First-principles data

With r²SCAN, we obtain for the (010) facet of Y-Au compound YAu3 (Pmmn) (a half-occupied layer of Au termination above a half-occupied layer of Au and YAu) a tensile surface stress averaged over directions of 1.0 N/m.
With DD-RSH-CAM, we obtain for a Cl substitutional on O (Cl_O) in wollastonite (CaSiO3) (P-1) (site 2i at 0.24 0.63 0.52) (remark: further charges may be stable) a transition level above valence band (+1/-1) of 6.75 eV and a transition level below conduction band (+1/-1) of 2.30 eV.
With r²SCAN, we obtain for an isolated Si impurity in D023 MnPd3 (I4/mmm) (remark: it replaces Pd) a heat of solution at saturation of 0.57 eV and a change of volume of -3.1 Å³ per solute atom.
Calculations on a vanadium substitutional on Ho in Ho2Si4CN6 (P21/c) (site 4e at 0.16 0.09 0.42) with r²SCAN with HSE06 band edges yield an emission width at 300 K (hole capture at charge -1) of 0.56 eV.
Calculations on an interstitial H atom (H_i) in zinc tantalum oxide ZnTa2O6 (P42/mnm) (in the growth that favours it most) with r²SCAN with HSE06 band edges yield a formation energy with Fermi level in mid gap of 0.17 eV.
Experiment gives SiC (4H, P63mc) a defect level below the conduction band of 93 meV, or 0.093 eV (for P, 300 K, donor, cubic site) and a defect level below the conduction band of 60 meV (for P, donor, hexagonal site). Calculations on a P substitutional on C (P_C) in wurtzite SiC with DD-RSH-CAM (remark: further charges may be stable) yield a transition level above valence band (+1/0) of 3.39 eV and a transition level below conduction band (+1/0) of 0.05 eV.
With r²SCAN, we obtain for the (110) facet of nickel cobalt sulfide NiCo5S8 (F-43m) (a half-occupied layer of S termination above a half-occupied layer of Co, a half-occupied layer of S and NiCo3S4) a work function of 5.52 eV.
With r²SCAN, we obtain for the (001) facet of Er-Mg-Ru compound Er2Mg2Ru (I4/mmm) (Mg termination above Er) a surface energy of 0.81 J/m2.
Calculations on Ho replacing Pd in trigonal BaPdTeO6 (#149) (in equilibrium with the phases into which the crystal would decompose) with r²SCAN with HSE06 band edges (remark: further charges may be stable) yield a formation energy with Fermi level in mid gap of 1.58 eV.
With r²SCAN, we obtain for the neutral Cr vacancy (V_Cr) in yttrium chromium carbide Y2Cr2C3 (C2/m) (Cr-rich) a formation energy of 2.48 eV.
Calculations on a Zr substitutional on Y (Zr_Y) in yttrium sulfide Y2S3 (Pnma) (site 4c at 0.01 0.25 0.19) with r²SCAN with HSE06 band edges yield a transition level above valence band (+1/0) of 1.43 eV and a transition level below conduction band (+1/0) of 0.02 eV.
With HSE06, we obtain for the (102) facet of strontium aluminum niobium oxide Sr4AlNbO8 (P21/c) (O termination above Nb, from the bulk band edges) an ionization potential of 6.21 eV.
Calculations on an In antisite on the Al site (In_Al) in ordered In0.875Al0.125As (F-43m) (in the growth that favours it most) with r²SCAN+rVV10 with HSE06 band edges (remark: Its formation energy is below zero at every Fermi level, so either the crystal takes up this defect in bulk, or a competing phase that would limit it isn't listed) yield a formation energy with Fermi level in mid gap of -0.17 eV.
With HSE06, we obtain for the (011) facet of barium scandium gallium oxide Ba2ScGaO5 (Imma) (a half-occupied layer of Sc termination above O, from the bulk band edges) an electron affinity of -0.12 eV.
Calculations on the (101) facet of Ti-Ta-Mo-Ga compound TiTaMoGa (P4mm) (Ti termination above Ga and, on the other side, Mo termination above Ta) with r²SCAN yield a mean surface energy of 2.53 J/m² and a mean tensile surface stress averaged over directions of 2.9 N/m.
As measured, La5B2N6 (C2/m) has a volume of 15.60 Å³/atom (diffraction). Calculations on La5B2N6 (C2/m) with r²SCAN yield a volume of 15.6 Å³/atom.